First-principles data

Formula	Symmetry	Case	Method	Remark	Result	observed
LaPd2Ga2	No. 129	(1 0 3) facet	r²SCAN	-	surface energy 1.1 J/m²	-
TaSi	Immm	-	r²SCAN	-	magnetic moment 0.0 μB/atom	-
LiNi3O4	No. 12	start: r²SCAN+U	DFT (r2SCAN+U)	-	Hubbard-corrected r2SCAN band gap underlying one-shot GW 0.21 eV	-
Y3Ni2Si2	No. 57	-	r²SCAN	the magnetic order is undecided	largest local moment 0.09 μ_B; μ_0M_s 0.06 T; abs(P(EF)) 2 %	-
Ca4HgO5	No. 12	-	HSE06	-	calculated lowest direct bandgap 3.29 eV	-
InN	-	-	r²SCAN	-	volume 16 Å3/atom	volume = 15.39 Å³/atom (diffraction)
Ca3Mo2O7	Cc	-	r2SCAN+U	-	modulus of elasticity in shear 68 GPa; Young's modulus 177 GPa	-
tau-MnAl	-	(1 0 1) facet	r²SCAN	-	surface energy 1.6 J/m²	-
quadruple perovskite LaCu3Fe4O12	-	-	r2SCAN+U	-	modulus of elasticity in shear 102 GPa; Young's modulus 262 GPa	-
Rb3BS3	No. 14	(0 0 1) facet	r2SCAN+rVV10	-	surface energy 0.3 J/m²	-
antifluorite Na2O	-	-	r²SCAN	-	calculated bandgap energy 2.7 eV	-
HfCu2P2	No. 164	-	r²SCAN	-	formation enthalpy -0.7 eV per atom	-
AgPbF6	P-1	-	r²SCAN	-	volume 15 Å3/atom	-
Cs3SbS3	No. 198	(1 1 1) facet	r2SCAN+rVV10	-	surface energy 0.3 J/m²	-
ordered In0.2Al0.8Sb	No. 82	-	HSE06	-	calculated bandgap energy 1.7 eV	-
CsAlO2	No. 227	-	r²SCAN	-	magnetic moment 0.0 μB/atom	-
Ti4ZnGa5	No. 83	(2 1 1) facet	r²SCAN	-	surface energy 1.6 J/m²	-
NaReO4	No. 88	(0 0 1) facet	r²SCAN	-	surface energy 0.2 J/m²	-
brownmillerite-type Sr2In2O5	-	-	r²SCAN	-	formation enthalpy -2.4 eV per atom	-
rock-salt SrO	-	-	r²SCAN	-	modulus of elasticity in shear 60 GPa; Young's modulus 148 GPa	shear modulus = 58.7 GPa (300 K, Hill average of single-crystal elastic constants), Young's modulus = 143 GPa (cubic, polycrystal, 293 K, isotropic average from single-crystal data)
Y2OsGa3	No. 194	(21-30) facet	r²SCAN	-	surface energy 1.4 J/m²	-
Ti2Si	No. 140	(2 1 1) facet	r²SCAN	-	surface energy 2.3 J/m²	-
Hf5AgSn3	No. 193	(11-22) facet	GGA-PBEsol	-	WF 4.1 eV	-
Mn2Pd3	No. 63	-	r²SCAN	-	volume 15 Å3/atom	-